Relaxed structures from a DFT study of interstitial B in InAs (F-43m)

They can include metastable forms, forms that only their symmetry keeps from distorting, and reference structures, such as a clean host or a free molecule. Many lattices were held, and may come from another functional.

A supercell with the defect (32 As, 1 B and 32 In atoms, charge +1), relaxed in r2SCAN:
65
Lattice="0 12.2627 0 -12.2627 0 0 0 0 12.2627" pbc="T T T"
In -3.073 3.066 0.007
In -6.131 6.125 0.008
In -0.007 6.116 0.005
In -3.081 9.19 0.005
In -0.182 0.157 0.177
In -9.039 9.014 0.177
As -4.602 1.529 1.535
As -10.698 1.553 1.544
As -7.668 4.595 1.535
As -1.541 4.594 1.538
As -4.603 7.656 1.538
As -7.644 10.761 1.544
As -10.729 7.574 1.62
As -1.623 10.731 1.62
In -3.137 0.007 3.132
In -6.129 3.068 3.055
In -0.01 3.066 3.07
In -9.19 6.06 3.132
In -3.078 6.119 3.076
In -6.131 9.186 3.07
In -0.008 9.189 3.078
In -9.207 12.253 3.088
As -7.661 1.536 4.584
As -1.54 1.529 4.597
As -10.751 4.566 4.629
As -4.607 4.59 4.603
As -7.668 7.657 4.597
As -1.541 7.656 4.6
As -10.739 10.721 4.599
As -4.631 10.709 4.628
In -12.244 0.019 6.117
In -6.128 0.02 6.124
In -9.177 3.069 6.124
In -3.058 3.068 6.126
In -6.129 6.138 6.126
In -0.01 6.126 6.129
In -9.178 9.216 6.116
In -3.072 9.187 6.129
As -10.719 1.559 7.634
As -10.697 7.65 7.641
As -7.638 10.741 7.633
As -1.547 10.762 7.641
As -4.589 1.538 7.656
As -7.659 4.607 7.656
As -1.539 4.596 7.664
As -4.601 7.658 7.664
In -0.18 9.016 9.038
In -9.12 0.077 9.114
In -12.245 3.076 9.174
In -6.127 3.07 9.175
In -9.207 6.102 9.202
In -3.136 6.061 9.186
In -6.121 9.215 9.174
In -3.095 12.253 9.202
B -10.421 11.038 10.416
As -7.638 1.559 10.714
As -1.55 1.553 10.693
As -10.739 4.593 10.734
As -4.631 4.566 10.748
As -7.644 7.648 10.693
As -1.622 7.575 10.726
As -4.604 10.72 10.734
As -11.484 9.976 11.482
In -6.121 0.019 12.24
In -9.178 3.076 12.24

A supercell with the defect (108 As, 1 B and 108 In atoms, charge +1), relaxed in r2SCAN:
217
Lattice="0 18.3941 0 -18.3941 0 0 0 0 18.3941" pbc="T T T"
In -6.137 0.006 0.006
In -9.192 3.069 -0.001
In -3.075 3.082 -0.001
In -12.26 6.136 -0.001
In -6.134 6.131 0.003
In -0.002 6.139 0.002
In -15.323 9.192 0.006
In -9.197 9.194 0.003
In -3.071 9.185 0.006
In -0.005 12.238 0.005
In -12.246 12.253 -0.001
In -6.143 12.257 0.006
In -9.19 15.326 0.002
In -3.091 15.324 0.005
In -0.191 0.159 0.191
In -15.169 15.138 0.191
As -10.727 1.534 1.531
As -4.603 1.54 1.534
As -16.825 1.559 1.542
As -13.794 4.601 1.532
As -7.667 4.6 1.534
As -1.532 4.6 1.532
As -16.861 7.664 1.535
As -10.728 7.662 1.534
As -4.602 7.657 1.539
As -13.788 10.726 1.534
As -7.671 10.726 1.54
As -1.542 10.72 1.542
As -10.728 13.796 1.532
As -4.608 13.786 1.542
As -13.769 16.897 1.542
As -7.664 16.861 1.535
As -16.863 13.699 1.629
As -1.629 16.86 1.629
In -9.194 0.003 3.065
In -3.144 0.019 3.144
In -12.26 3.068 3.061
In -6.137 3.072 3.066
In 0.001 3.082 3.076
In -15.326 6.134 3.065
In -9.197 6.131 3.067
In -3.071 6.125 3.071
In -12.256 9.191 3.066
In -6.135 9.193 3.068
In -0.006 9.185 3.071
In -15.309 12.185 3.144
In -9.203 12.257 3.071
In -3.074 12.254 3.074
In -12.246 15.329 3.076
In -6.143 15.323 3.071
In -0.005 15.323 3.091
In -15.337 18.385 3.092
As -13.794 1.535 4.595
As -7.665 1.535 4.598
As -1.534 1.54 4.603
As -16.857 4.604 4.603
As -10.73 4.598 4.596
As -4.602 4.595 4.602
As -13.794 7.664 4.598
As -7.666 7.662 4.6
As -1.54 7.657 4.602
As -16.878 10.687 4.641
As -10.733 10.726 4.602
As -4.605 10.724 4.604
As -13.788 13.795 4.603
As -7.671 13.789 4.602
As -1.542 13.786 4.608
As -4.641 16.844 4.641
As -16.867 16.856 4.612
As -10.724 16.866 4.603
In -12.259 0.004 6.131
In -0.006 0.006 6.137
In -15.324 3.069 6.131
In -9.194 3.071 6.127
In -3.066 3.073 6.137
In -12.258 6.135 6.127
In -6.132 6.133 6.132
In -0.003 6.131 6.134
In -9.195 9.196 6.132
In -3.068 9.194 6.134
In -12.256 12.262 6.137
In -6.135 12.26 6.134
In -0.006 12.257 6.143
In -15.323 15.323 6.137
In -9.197 15.326 6.134
In -3.071 15.322 6.143
In -6.154 0.007 6.154
In -15.321 9.174 6.154
As -16.86 1.537 7.66
As -10.724 1.536 7.657
As -4.598 1.535 7.665
As -13.792 4.605 7.657
As -7.663 4.6 7.663
As -1.534 4.6 7.667
As -16.867 7.657 7.672
As -10.729 7.666 7.663
As -4.6 7.662 7.666
As -13.794 10.731 7.664
As -7.666 10.728 7.666
As -1.54 10.726 7.671
As -16.861 13.793 7.664
As -10.728 13.794 7.667
As -4.602 13.789 7.671
As -13.792 16.862 7.66
As -7.672 16.855 7.672
As -1.535 16.861 7.664
In -15.319 0.01 9.186
In -9.192 0.005 9.191
In -3.065 0.003 9.194
In -12.251 3.078 9.182
In -6.127 3.071 9.194
In 0.001 3.069 9.192
In -15.322 6.138 9.191
In -9.193 6.135 9.193
In -3.067 6.132 9.197
In -12.257 9.202 9.193
In -6.132 9.196 9.195
In -0.003 9.194 9.197
In -15.326 12.263 9.194
In -9.197 12.261 9.197
In -3.072 12.257 9.203
In -12.26 15.329 9.192
In -6.134 15.325 9.197
In -0.003 15.326 9.19
As -13.783 1.545 10.71
As -7.658 1.536 10.723
As -1.531 1.534 10.727
As -16.865 4.617 10.712
As -10.725 4.604 10.724
As -4.596 4.598 10.73
As -13.792 7.671 10.723
As -7.663 7.665 10.729
As -1.534 7.662 10.728
As -16.857 10.725 10.724
As -10.73 10.732 10.73
As -4.602 10.726 10.733
As -13.794 13.797 10.727
As -7.667 13.794 10.728
As -1.532 13.796 10.728
As -16.857 16.865 10.712
As -10.712 16.857 10.712
As -4.603 16.866 10.724
In -18.361 0.022 12.24
In -12.218 0.026 12.218
In -15.302 3.111 12.217
In 0.001 12.253 12.246
In -3.076 15.329 12.246
In -15.307 15.362 12.24
In -6.131 0.004 12.259
In -9.182 3.078 12.251
In -3.061 3.068 12.26
In -12.251 6.147 12.251
In -6.127 6.135 12.258
In 0.001 6.136 12.26
In -15.324 9.197 12.259
In -9.193 9.202 12.257
In -3.066 9.192 12.256
In -12.26 12.267 12.26
In -6.137 12.262 12.256
In -9.192 15.33 12.26
As -16.837 1.589 13.739
As -13.739 16.885 13.739
As -10.71 1.545 13.783
As -4.596 1.535 13.793
As -13.783 4.618 13.783
As -7.658 4.605 13.792
As -1.531 4.601 13.794
As -16.86 7.668 13.792
As -10.723 7.671 13.792
As -4.598 7.664 13.794
As -13.793 10.733 13.794
As -7.665 10.731 13.794
As -1.534 10.726 13.788
As -16.825 13.786 13.769
As -10.727 13.797 13.794
As -4.603 13.794 13.788
As -7.66 16.863 13.792
As -1.542 16.897 13.769
In -15.209 0.119 15.209
In -0.191 15.138 15.169
In -9.186 0.01 15.319
In -18.361 3.088 15.307
In -12.218 3.111 15.302
In -6.131 3.069 15.324
In -15.319 6.143 15.319
In -9.192 6.137 15.323
In -3.065 6.134 15.326
In -12.259 9.197 15.324
In -6.154 9.174 15.322
In -0.006 9.192 15.322
In -15.337 12.237 15.337
In -3.144 12.185 15.309
In -9.194 12.263 15.326
In -6.137 15.323 15.322
In -12.24 15.362 15.307
In -3.092 18.386 15.336
B -16.512 17.211 16.512
As -13.739 1.589 16.837
As -1.542 1.559 16.825
As -13.769 13.786 16.825
As -7.66 1.537 16.86
As -16.857 4.617 16.857
As -10.712 4.616 16.866
As -4.603 4.604 16.857
As -13.792 7.668 16.86
As -7.672 7.656 16.867
As -1.535 7.664 16.861
As -16.866 10.717 16.866
As -10.724 10.725 16.857
As -4.641 10.687 16.878
As -1.629 13.699 16.863
As -7.664 13.793 16.861
As -10.712 16.866 16.857
As -4.612 16.856 16.866
As -17.576 16.146 17.576
In -12.24 0.021 18.361
In -15.307 3.088 18.361

A supercell with the defect (32 As, 1 B and 32 In atoms, charge +1), relaxed in HSE06 with r2SCAN's correction to the forces for the k-mesh:
65
Lattice="0 12.2189 0 -12.2189 0 0 0 0 12.2189" pbc="T T T"
In -3.055 3.067 0.003
In -6.098 6.109 0.003
In -0.169 0.173 0.165
In -8.991 8.995 0.166
As -4.575 1.534 1.525
As -10.651 1.559 1.535
As -7.63 4.589 1.525
As -1.524 4.59 1.524
As -4.573 7.64 1.524
As -7.605 10.732 1.535
As -10.676 7.563 1.6
As -1.601 10.707 1.601
In -6.1 3.064 3.041
In -3.115 0.014 3.114
In -0.003 3.066 3.055
In -9.151 6.049 3.114
In -3.057 6.107 3.057
In -12.215 9.168 3.059
In -6.098 9.16 3.055
In -9.165 12.218 3.074
As -7.625 1.54 4.565
As -1.526 1.534 4.574
As -10.7 4.559 4.607
As -4.579 4.584 4.579
As -7.63 7.637 4.574
As -1.524 7.64 4.573
As -10.69 10.693 4.578
As -4.606 10.683 4.606
In -12.194 0.028 6.089
In -6.104 0.024 6.102
In -9.141 3.061 6.103
In -3.04 3.065 6.099
In -6.099 6.122 6.1
In -0.003 6.111 6.099
In -9.135 9.189 6.089
In -3.053 9.161 6.099
As -4.567 1.541 7.622
As -10.673 1.555 7.609
As -7.623 4.597 7.623
As -1.525 4.59 7.63
As -10.649 7.63 7.605
As -4.575 7.639 7.629
As -7.609 10.711 7.609
As -1.535 10.733 7.605
In -0.164 9 8.995
In -9.098 0.067 9.096
In -12.194 3.074 9.136
In -6.103 3.061 9.141
In -3.114 6.051 9.15
In -6.09 9.189 9.135
In -3.077 0 9.162
In -9.165 6.087 9.163
B -10.398 10.985 10.397
As -1.538 1.559 10.648
As -7.605 7.627 10.648
As -7.61 1.554 10.672
As -10.69 4.586 10.689
As -4.605 4.559 10.699
As -1.6 7.564 10.676
As -4.578 10.693 10.689
As -11.458 9.924 11.461
In -6.09 0.027 12.193
In -9.137 3.074 12.193
In -12.215 6.105 12.215
In -3.059 9.168 12.215

A supercell with the defect (32 As, 1 B and 32 In atoms, charge +1), relaxed in PBEsol with r2SCAN's correction to the forces for the k-mesh:
65
Lattice="0 12.2452 0 -12.2452 0 0 0 0 12.2452" pbc="T T T"
In -3.049 3.079 0.005
In -6.105 6.135 0.005
In -0.065 0.182 0.061
In -9 9.119 0.062
As -4.578 1.545 1.528
As -10.654 1.577 1.534
As -7.639 4.606 1.528
As -1.515 4.619 1.515
As -4.564 7.669 1.515
As -7.606 10.776 1.535
As -10.654 7.623 1.561
As -1.56 10.775 1.561
In -6.11 3.074 3.049
In -0.005 3.078 3.049
In -12.229 9.2 3.04
In -6.106 9.178 3.049
In -9.182 0.002 3.08
In -3.117 0.011 3.114
In -9.172 6.067 3.115
In -3.058 6.126 3.058
As -7.639 1.545 4.578
As -1.53 1.544 4.576
As -10.72 4.559 4.626
As -4.584 4.6 4.584
As -7.639 7.654 4.576
As -1.515 7.669 4.565
As -10.71 10.719 4.587
As -4.625 10.71 4.626
In -12.213 0.047 6.096
In -6.145 0.02 6.144
In -9.164 3.039 6.144
In -3.048 3.074 6.109
In -6.109 6.135 6.109
In -0.005 6.136 6.107
In -9.136 9.216 6.095
In -3.048 9.179 6.106
As -4.579 1.546 7.637
As -7.638 4.604 7.637
As -1.529 4.607 7.639
As -10.652 7.649 7.607
As -4.577 7.655 7.639
As -1.535 10.777 7.607
As -10.681 1.508 7.675
As -7.676 10.748 7.675
In -0.061 9.123 9.004
In -12.212 3.087 9.136
In -6.096 9.217 9.136
In -3.084 0.004 9.179
In -6.144 3.04 9.164
In -9.181 6.1 9.18
In -3.114 6.07 9.171
In -9.274 12.156 9.272
B -10.595 10.833 10.594
As -7.676 1.508 10.68
As -1.537 1.578 10.651
As -10.711 4.597 10.71
As -4.624 4.559 10.718
As -7.605 7.647 10.651
As -1.559 7.625 10.654
As -4.587 10.719 10.71
As -11.682 9.746 11.685
In -6.097 0.047 12.212
In -9.137 3.087 12.212
In -12.229 6.145 12.23
In -3.039 9.2 12.23
